With HSE06, we obtain for Ba2OSe (space group P4/nmm) a calculated smallest valence-to-conduction band separation at the same k-point of 3.03 eV.
Calculations on Sc2ZrTaN5 (space group P-1) with r2SCAN yield an atomic volume of 12 Å³/atom.
Calculations on Cr2SiBi (space group P-1) with r2SCAN+rVV10 yield a net spin moment of 0.0 μB/atom.
With r2SCAN+U, we obtain for NaV(SO4)F2 (space group P21/c) (element: Na) an average binding energy of sodium to the host lattice of 4.79 eV, an average open-circuit voltage (OCV) for full sodium removal of 4.79 V, a (V_filled − V_empty)/V_empty for Na insertion of 7.8 % and an energy of the fully Na-extracted structure relative to competing phases of 64 meV atom⁻¹.
In experiments on FeO (wüstite, NaCl type, Fm-3m), the density is 5.7 g/cm³ (iron-deficient Fe1-xO). Calculations on FeO (space group C2/c) with r2SCAN+U yield a density ρ of 5.79 g/cm³.
With r2SCAN, we obtain for Al2Sr2O5 (space group Cc) a density ρ of 4.20 g/cm³, an energy above the lowest-energy combination of other phases of 34 meV atom⁻¹ and an E_coh of 6.00 eV/atom.
Calculations on TaMgSbO6 (space group P321) with r2SCAN+rVV10 yield a density ρ of 7.21 g/cm³, an energy above the lowest-energy combination of other phases of 41 meV atom⁻¹ and an E_coh of 5.90 eV/atom.
With diffusion Monte Carlo on cohesion (with LDA's fixed nodes), we obtain for BaSi6N8 (space group Imm2) a DMC cohesive energy of 5.93 eV/atom.
With r2SCAN, we obtain for Au2PtHfSr (space group Cmcm) a formation energy from the elements of -0.8 eV/atom.
As measured, MgGeO3 (C2/c) has a volume of 10.88 Å³/atom (293 K, diffraction). Calculations on MgGeO3 (space group P21/m) with r2SCAN yield an atomic volume of 12 Å³/atom.
With r2SCAN+U, we obtain for LaMo2O6 (space group C2/m) a net spin moment of 0.0 μB/atom.
With diffusion Monte Carlo on cohesion (with LDA's fixed nodes, against r2SCAN+rVV10), we obtain for B2As (space group C2/m) a ΔE_coh (DMC − DFT) of -0.22 eV/atom.